First-principles data

compound  space group  case  functional  remark  result  expt.
D03 Fe3Ge  -  uniaxially strained by +0.5% along [111]  GGA-PBEsol  -  orbital moment m_orb of the most strongly magnetic element 0.031 Bohr magnetons; total energy per atom referenced to zero strain 0.309 meV per atom; applied uniaxial stress (σ > 0 for tension) 1.729 GPa  -
orthorhombic CdMnO5Sr2  Immm  -  GGA-PBEsol  not the ground state  computed bandgap energy 0.25 eV  -
wurtzite SeZn  -  -  PET-MAD-S 1.6 (machine-learned potential)  -  mean atomic volume 22.8 Å^3/atom  volume = 22.39 Å³/atom (diffraction)
tetragonal Ag6Si2Sr  P4/mmm  -  r²SCAN  -  bulk modulus B 87 GPa  -
RbKNaAs  P63mc  -  SevenNet-l3i5 (machine-learned potential)  -  lowest q = 0 optical phonon frequency ν_opt (minus sign if imaginary) 42.46 1/cm  -
orthorhombic NbPd2  Immm  -1.2% equibiaxial strain in (001)  r²SCAN  -  longest Nb–X distance (X = first-shell neighbor) 2.840 Å; strain along the (001) plane normal 1.021 %  -
PbH3BCl5NSi  P21/m  -  rVV10  -  mh* (harmonic average over directions) 2.938 m0  -
rhombohedral Ge2N8SiTi3  R3m  -  SevenNet-0 (machine-learned potential)  without LO-TO splitting  highest Γ-point phonon frequency 782 1/cm  -
trigonal CuN2Zr  P3m1  -  GGA-PBEsol  -  Debye temperature derived from elastic moduli 486.6 K  -
CsSrCO3F  P-6m2  -1% biaxial strain in the (11-20) plane  DD-PBE0  -  computed bandgap energy 8.18 eV  -
tetragonal C4Nb4Ti  I4/m  uniaxially strained by -1% along [110]  HSE  -  density of states N(E) averaged over approximately EF ± 0.2 eV 0.329 states/eV per atom  -
orthorhombic CH4N2Se  Pmc2_1  at p = 3 GPa  HSE06+D3  -  a-axis length 8.313 Å; density ρ 2.574 g/cm3; average nearest-neighbor distance 1.158 Å; shortest bond length from Se to its first coordination sphere 1.855 Å; longest Se–X distance (X = first-shell neighbor) 1.856 Å; change in cell volume -17.50 %  -